Simulation summary

[DFT (PBE)] NiAs-type CrTe in P63/mmc, (11-20) surface, 8.1 Å film: computed band-gap energy = 0.00 eV; vs measured: bulk CrTe (B8_1 (NiAs type), P63/mmc): band gap = 0 eV (metallic, no gap)
[DFT (LDA)] AsP in R3m, (11-20) slab, d_slab = 5.4 Å: computed band-gap energy = 0.25 eV; vs measured: bulk AsP (alloy, Cmce): band gap = 0.23 eV (FTIR absorption)
[HSE06@PBE] wurtzite BP, (10-10) slab, d_slab = 5.5 Å: computed band-gap energy = 1.74 eV; vs measured: bulk BP (phase not stated): band gap = 2.1 eV (approximate value)
[DFT (PBE)] PbCdTe2 in Pmn21: computed band-gap energy = 0.54 eV
[HSE06@PBE] HfSiO4 in F-43m, (110) slab, d_slab = 8.7 Å: computed band-gap energy = 2.52 eV; vs measured: bulk HfSiO4 (amorphous): band gap = 6.0 eV
[DFT (LDA)] Mg4H2O5 in P-3m1: computed band-gap energy = 4.33 eV
[B3LYP+D3(BJ)] ordered Sc0.8In0.2N in C2/m: computed band-gap energy = 2.21 eV
[PBE+SOC] cubic Laves phase LaRu2: computed band-gap energy = 0.00 eV; vs measured: band gap = 0 eV (Laves, a metal, no gap)